Simulation summary

La3YSb4 (space group Cmmm); r²SCAN+rVV10; DOS near EF (about ±0.2 eV): 0.089 states/eV per atom
Co2NbSi2 (space group I4/mmm), +2.4% biaxial strain in the (100) plane, other dimensions held; SevenNet-l3i5 (machine-learned potential); E_strained − E_unstrained: 21.70 meV per atom; avg. in-plane stress (+ = tension): 10.75 GPa
trigonal Sr₃SSe₂ (space group P3̄m1), +1% uniaxial strain along [1-100], other dimensions held; optB86b-vdW; E_strained − E_unstrained: 0.693 meV per atom; longitudinal stress in uniaxial tension (+) or compression (−): 0.842 GPa
hexagonal AlCu (space group P6/mmm), -1.2% uniaxial strain along [1-100]; HSEsol (remark: doubtful: differences from other cells or methods may come from unequal k-meshes, smearings or other settings; without LO-TO splitting); maximum zone-center phonon frequency (no LO-TO splitting): 356 cm-1
rhombohedral In₄Te₂SeS (space group R3m); PET-MAD-S 1.6+D3(BJ) (machine-learned potential); C44: 11.43 GPa; VRH Poisson's ratio: 0.265
tetragonal MgAg₂GeSe₄ (space group I4̄), +0.8% uniaxial strain along [100]; GGA-PBEsol (remark: without LO-TO splitting); maximum zone-center phonon frequency (no LO-TO splitting): 276 cm-1
tetragonal Mg₂ScSn (space group P4/mmm); DFT-LDA (remark: without LO-TO splitting); maximum zone-center phonon frequency (no LO-TO splitting): 278 cm-1
tetragonal Hf₂Zr₂N₃ (space group I4/mmm); MACE-MPA-0 (machine-learned potential); C44: 103.6 GPa; VRH Poisson's ratio: 0.279; longitudinal wave velocity of the polycrystalline aggregate: 6.058 km/s; polycrystalline transverse sound velocity: 3.356 km/s; Debye temperature from elastic constants: 466.6 K
cubic CrRh₃ (space group Pm3̄m); WC; DOS near EF (about ±0.2 eV): 0.987 states/eV per atom; average band velocity magnitude at EF: 4.658 10⁵ m/s; near-EF spin polarization: 34.13 %; maximum local spin moment: 1.959 Bohr magnetons
PbZn4SSe4 (space group R3m); GW (G0W0 from PBE); calculated minimum direct energy gap: 1.579 eV
monoclinic MgInAlSe₂S₂ (space group C2); HLE17; orientationally averaged effective hole mass (harmonic average): 1.544 m₀
tetragonal MgHgTe₂ (space group I4̄2d); PET-OMAD-S (machine-learned potential); average volume per atom: 34.0 A^3/atom
BaMgB2O5 (space group C2), +1% biaxial strain in the (100) plane, other dimensions held; GGA-PBEsol; E_strained − E_unstrained: 1.073 meV per atom; avg. in-plane stress (+ = tension): 1.299 GPa
Sc4AlN5 (space group Immm); HSE06 hybrid DFT; calculated E_gap: 1.24 eV
cubic LiZrIrSn (space group F4̄3m); HSE06 hybrid DFT; calculated E_gap: 2.19 eV
Ca4LaB3O10 (space group Cm), at 5 GPa; r2SCAN meta-GGA; a-axis length: 8.033 Å; lattice parameter b: 15.80 Å; length of lattice vector c: 3.576 Å; D_calc: 3.670 g/cm³; nearest-neighbor distance averaged over all atoms: 1.672 Å; shortest Ca–neighbor distance in the first coordination shell: 2.250 Å; vs measured: Ca4LaB3O10 (Cm): a = 8.168, b = 16.081, c = 3.63 Å (X-ray diffraction, on the paper's own axes)
tetragonal Al₅As₄Sb (space group I4̄m2); GGA-PBEsol; Debye temperature from elastic constants: 355.0 K
monoclinic Ag₆AsPS₈ (space group Pm), -0.8% uniaxial strain along [100]; r2SCAN meta-GGA; wavenumber of the lowest-lying optical phonon at the Brillouin zone centre (negative if imaginary): 22.34 cm-1
Zn2CdSe3 (space group Cmc21); PET-OMat-S (machine-learned potential); average volume per atom: 25.5 A^3/atom
K2MgZnSTe2 (space group Cm); GGA-PBEsol; εs: 10.0
Sc2S3 (space group P21/m); DD-r²SCANH; calculated E_gap: 2.69 eV; vs measured: Sc2S3 (Fddd): band gap 2.8 eV
orthorhombic ZnSnPAs (space group I2₁2₁2₁); revTPSS (remark: doubtful: it includes the strain energy of another functional's geometry); formation energy from the elements: -0.14 eV/atom
cubic Sc₆Al₂NO (space group Fm3̄m); SevenNet-0 (machine-learned potential) (remark: without LO-TO splitting); maximum zone-center phonon frequency (no LO-TO splitting): 440 cm-1
tetragonal GaAlN₂ (space group P4/mmm), +1% biaxial strain in the (100) plane; GGA-PBEsol; E_strained − E_unstrained: 2.990 meV per atom; avg. in-plane stress (+ = tension): 5.846 GPa
monoclinic GaPV₂O₈ (space group C2/m); HSE06 hybrid DFT; average volume per atom: 10.9 A^3/atom
trigonal SiC (silicon carbide) (space group P3m1), +3% uniaxial strain along [11-20], other dimensions held; HSE06 hybrid DFT; calculated minimum direct energy gap: 3.782 eV; E_strained − E_unstrained: 14.60 meV per atom; longitudinal stress in uniaxial tension (+) or compression (−): 14.76 GPa; vs measured: unstrained SiC (cubic, F-43m): smallest direct gap 6.0 eV (300 K)
tetragonal SrCdAgSn₂ (space group I4̄m2); WC; DOS near EF (about ±0.2 eV): 0.218 states/eV per atom
orthorhombic platinum silicide; mBEEF; average volume per atom: 14.6 A^3/atom; vs measured: volume 14.95 Å³/atom (diffraction)
vacancy-ordered double perovskite cesium zirconium bromide (space group Fm3̄m); rVV10 (remark: doubtful); me*: 1.53 m₀
monoclinic Au₂Al (space group C2/m); HSE06 hybrid DFT (remark: doubtful: it relaxed to a cell whose proportions differ from the given one's by over 8%); average volume per atom: 16.9 A^3/atom
orthorhombic InGa₂P₂Sb (space group Imm2); MS2 (remark: doubtful); orientationally averaged effective hole mass (harmonic average): 0.130 m₀
trigonal LaScNi₂Sn₂ (space group P3̄m1); SCAN; average volume per atom: 20.6 A^3/atom